First-principles data

Within GGA-PBEsol, PoGa2S4 (space group I4/m) is found to have a theoretical minimum direct band gap of 1.904 eV.
Within r2SCAN0, Zn2HgSbI3 (space group Pm) is found to have a theoretical minimum direct band gap of 2.122 eV.
CuInGeS4 (space group I-4) ((100) biaxial strain, ε = +2%) was studied in r²SCAN, where its energy relative to the unstrained structure equals 3.671 meV/atom and its ⟨σ∥⟩ (tension positive) equals 1.286 GPa.
Sc2Ga2AlN5 (space group R3m) was studied in GGA-PBEsol, where its K0 equals 227 GPa.
Within GGA-PBEsol, Al2GaAs3 (space group R3) is found to have a K0 of 71 GPa.
Within r²SCAN, In5Al2Sb7 (space group I-4m2) is found to have an effective mass of electrons of 0.04 mₑ.
Li3Rh6Si2Ge (space group Immm) was studied in GGA-PBEsol, where its electronic density of states near the Fermi level (within about 0.4 eV) equals 0.266 states/eV per atom, its G_Hill equals 114.1 GPa, its Young's modulus (Voigt–Reuss–Hill average) equals 288.4 GPa, its highest Γ-point phonon frequency of the simulation cell equals 505.0 cm⁻¹, its mixing energy relative to LiRh2Ge and LiRh2Si in the Fm-3m structure equals 2.021 meV/atom and its isotropic Poisson ratio (VRH) equals 0.264.
Within HSE06, SrCa3Sn2O8 (space group Pm) is found to have a K0 of 127 GPa.
Within r2SCAN+rVV10+SOC, ZrPt2Se4Te2 (space group P3m1) is found to have a formation energy of -0.70 eV atom⁻¹.
Experimentally, Ir (Fm-3m) has a band gap of 0 eV (a metal, no gap). Ir (space group R-3m) was studied in HSE06, where its theoretical band gap Eg equals 0.00 eV.
Within GGA-PBEsol, ZrCu2Ga (space group Fm-3m) is found to have an isotropic Poisson ratio (VRH) of 0.370, an isotropic aggregate VP of 4.914 km/s, a transverse sound velocity vt of the polycrystalline aggregate of 2.233 km/s and a Debye temperature from elastic wave velocities of 307.3 K.
Within SevenNet-0 (machine-learned potential), CdMg4S4Se (space group I-4m2) is found to have a K0 of 52 GPa.
GaAl3As3Sb (space group Cm) was studied in PBEsol+D3 (remark: doubtful: it includes the strain energy of another functional's geometry), where its formation energy equals -0.31 eV atom⁻¹.
Within r2SCAN+rVV10, BaTiTa2O8 (space group P-3m1) is found to have a formation energy of -3.14 eV atom⁻¹.
Within GGA-PBEsol, InAu2AsTe4 (space group P1) (remark: doubtful) is found to have a length of lattice vector a of 5.242 angstrom, a unit-cell edge length b of 7.112 angstrom, a cell parameter along the c axis of 7.223 angstrom and an avg. 1NN shell distance (Te site) of 2.753 angstrom.
AgSnSb (space group F-43m) was studied in PET-OMat-S+D3(BJ) (machine-learned potential) (remark: without LO-TO splitting), where its maximum zone-center phonon frequency (no LO-TO splitting) equals 115 cm⁻¹.
Within PET-MAD-S 1.6 (machine-learned potential), CdLa3O (space group Pm-3m) (under uniaxial strain of -1% in the [110] direction) is found to have an energy relative to the unstrained structure of 0.643 meV/atom and an axial stress under uniaxial loading (tensile positive) of -0.846 GPa.
BaAgC2 (space group P4/mmm) was studied in HSE06, where its electronic density of states near the Fermi level (within about 0.2 eV) equals 0.931 states/eV per atom.
Within GGA-PBEsol, TaWB (space group Cmcm) is found to have a K0 of 311 GPa.
SrTiPt2Al (space group I-4m2) was studied in r2SCAN-L, where its electronic density of states near the Fermi level (within about 0.2 eV) equals 1.047 states/eV per atom.
Within MACE-MPA-0 (machine-learned potential), TlInSeCl6 (space group I-4) (under uniaxial strain of -1.6% in the [001] direction) is found to have a V/N of 29.6 A^3/atom.
Within LDA, In4AlPAs4 (space group Imm2) (under uniaxial strain of +3% in the [100] direction) is found to have an energy relative to the unstrained structure of 5.864 meV/atom and an axial stress under uniaxial loading (tensile positive) of 2.410 GPa.
Ba2YAg5S6 (space group C2/m) ((010) biaxial strain, ε = +0.5%) was studied in r²SCAN, where its theoretical minimum direct band gap equals 1.812 eV.
AlIn2Ga2As5 (space group Cm) was studied in r²SCAN, where its mass density equals 5.135 g cm⁻³, its mean nearest-neighbor separation equals 2.492 angstrom, its length of lattice vector a equals 21.44 angstrom, its unit-cell edge length b equals 4.125 angstrom, its cell parameter along the c axis equals 5.858 angstrom and its angle β between the conventional lattice vectors a and c equals 105.8 deg.
Sc2Se3 (space group Pnma) (+4.5% biaxial strain in the (001) plane) was studied in HSE06, where its V/N equals 22.1 A^3/atom.
Within PET-OMat-S (machine-learned potential), SrHfCoAs2 (space group I-4m2) is found to have a lowest optical phonon frequency at Γ (imaginary shown as negative) of 77.49 cm⁻¹.
Within r²SCAN, SrAgSi3 (space group I4mm) (-1.2% biaxial strain in the (110) plane) is found to have a V/N of 19.5 A^3/atom.
Within r2SCAN+rVV10, Sn6SiO8 (space group F-43m) is found to have an effective mass of electrons of 0.47 mₑ.
Within GGA-PBEsol, Ti2Co3NiAl6 (space group I4mm) (at 3 GPa) is found to have an electronic density of states near the Fermi level (within about 0.4 eV) of 0.623 states/eV per atom.
Measurements on FePd3 (Pm-3m) find a saturation moment per atom of 1.1 μB (magnetic induction). L12 FePd3 (space group Pm-3m) was studied in r²SCAN, where its magnetization M equals 1.11 μ_B/atom.
Within r2SCAN+D3(BJ), V4C2AsP3 (space group Pm) (remark: doubtful: the cell and its end members may not have kept one structure) is found to have a mixing energy relative to V2CAs2 and V2CP2 in the R-3m structure of 17.64 meV/atom.
CsAlSeS (space group Ama2) was studied in vdW-DF-cx, where its effective mass of electrons equals 0.35 mₑ.